Simulation summary

[PBEsol] ordered PbHf0.5Ti0.5O3 in #99 (remark: without LO-TO splitting): ω_max(Γ) = 771 cm⁻¹
[MACE-MPA-0+D3(BJ) (machine-learned potential)] In5GaAsP2Sb3 in Pm: volume = 29.6 Å³/atom
[LDA] VMo2N3 in #187, +0.8% isotropic strain within the (11-20) plane: electronic DOS in a window of about ±0.4 eV centered on the Fermi energy = 0.494 states/eV per atom
[EAM (force field)] 4H hexagonal Ag: volume = 17.2 Å³/atom [experimental value: volume = 18.04 Å³/atom (diffraction)]
[PBE] SnSi2O6 in #21: frequency of the lowest Γ-point optical mode (negative values denote imaginary frequencies) = -79.25 cm⁻¹, one-third of the trace of the high-frequency dielectric tensor = 2.561
[PBEsol] ordered Co2Hf0.5Zr0.5Si2 in #12, under uniaxial strain of -3% in the [100] direction: maximum distance from Co to its first-shell neighbors = 2.223 Å, mean strain normal to the load axis = 0.952 %
[PBEsol] MgSc2Ga2 in #127, +1.5% isotropic strain within the (001) plane: volume = 19.5 Å³/atom [experimental value: unstrained MgSc2Ga2 (P4/mbm): volume = 20.07 Å³/atom (293 K, diffraction)]
[PBE] VHf7Si8 in #47: electronic DOS in a window of about ±0.4 eV centered on the Fermi energy = 0.555 states/eV per atom
[PBEsol] Ba2PCl in R-3m, +3% biaxial strain in the (10-10) plane (remark: without LO-TO splitting): ω_max(Γ) = 222 cm⁻¹
[PBE] Ti2CoCu in #6: frequency of the lowest Γ-point optical mode (negative values denote imaginary frequencies) = 103.5 cm⁻¹
[PBEsol] ScCu2InO4 in #164: second-order elastic constant C33 = 367.1 GPa, second-order elastic constant C44 = 18.78 GPa, isotropic Poisson ratio (VRH) = 0.366, aggregate compressional wave velocity VP = 5.956 km s⁻¹, speed of sound (shear waves, polycrystal) = 2.742 km s⁻¹, Debye temperature derived from elastic moduli = 390.4 K
[HSE06] orthorhombic SiS2 in Ibam, at 2 GPa: calculated minimum vertical band gap = 3.987 eV